DFT results

[r²SCAN+rVV10] Pb2P2Se6 in No. 14: V/N = 26.0 A^3/atom
[r²SCAN] CeHg4Pb in No. 191: V/N = 25.7 A^3/atom
[r²SCAN] ScPd8Sn2 in No. 71: V/N = 16.8 A^3/atom
[r²SCAN+rVV10] CePu3Br8 in No. 12: V/N = 32.9 A^3/atom
[r²SCAN] SrMnIrSi2 in No. 119: V/N = 17.8 A^3/atom
[r²SCAN] Pd7Bi2Se2 in C2/m: V/N = 19.1 A^3/atom
[r²SCAN+U+rVV10] Sr2CuO2Br2 in I4/mmm: V/N = 19.4 A^3/atom [experimental value: volume 19.50 Å³/atom (diffraction)]
[r²SCAN] Ba3Pd2Al9 in No. 71: V/N = 23.8 A^3/atom
[r²SCAN+U] MgMn2Fe2(PO4)4 in No. 6: V/N = 11.6 A^3/atom
[r²SCAN+rVV10] NaSr2AlAs3 in No. 12: V/N = 25.6 A^3/atom
[r²SCAN] Zr4VN4 in No. 87: V/N = 12.7 A^3/atom
[r²SCAN+rVV10] SrGa2NpBr8 in No. 10: V/N = 35.1 A^3/atom
[r²SCAN+rVV10] C7H10ClN in No. 29: V/N = 9.2 A^3/atom
[r²SCAN] TlOsO4 in No. 88: V/N = 18.1 A^3/atom
[r²SCAN+U] Sr2Ca2Mn3FeO12 in Pm: V/N = 10.8 A^3/atom
[r²SCAN+U] Mn3O5F in No. 12: V/N = 9.8 A^3/atom
[r²SCAN] La3Ga4Si4 in No. 12: V/N = 21.4 A^3/atom
[r²SCAN+rVV10] Cs2MgBr3Cl in No. 71: V/N = 34.2 A^3/atom
[r²SCAN] EuIrIn4 in No. 51: V/N = 23.6 A^3/atom [experimental value: EuIrIn4 (Cmcm): volume 23.69 Å³/atom (293 K, diffraction)]
[r²SCAN] Pr2W2O9 in No. 14: V/N = 13.1 A^3/atom [experimental value: volume 12.95 Å³/atom (diffraction)]
[r²SCAN] CaAuAs in No. 194: V/N = 22.4 A^3/atom
[r²SCAN] La2Nd2O4Se3 in No. 38: V/N = 20.6 A^3/atom
[r²SCAN] CrRuIr4 in No. 12: V/N = 13.9 A^3/atom
[r²SCAN] Pb2BiIrO8 in No. 65: V/N = 13.8 A^3/atom
[r²SCAN] CaPtAl4 in No. 63: V/N = 18.7 A^3/atom
[r²SCAN] YMg7 in Fm-3m: V/N = 24.5 A^3/atom
[r²SCAN] Nb2CuSb3 in No. 115: V/N = 19.8 A^3/atom
[r²SCAN] PrPdIn in No. 189: V/N = 23.6 A^3/atom
[r²SCAN] CeFeSb2 in No. 12: V/N = 24.8 A^3/atom
[r²SCAN] Ga2SbP in No. 122: V/N = 24.1 A^3/atom
[r²SCAN] Ti5MoGa3 in No. 193: V/N = 15.8 A^3/atom
[r²SCAN] La2Ni7P4 in No. 31: V/N = 14.4 A^3/atom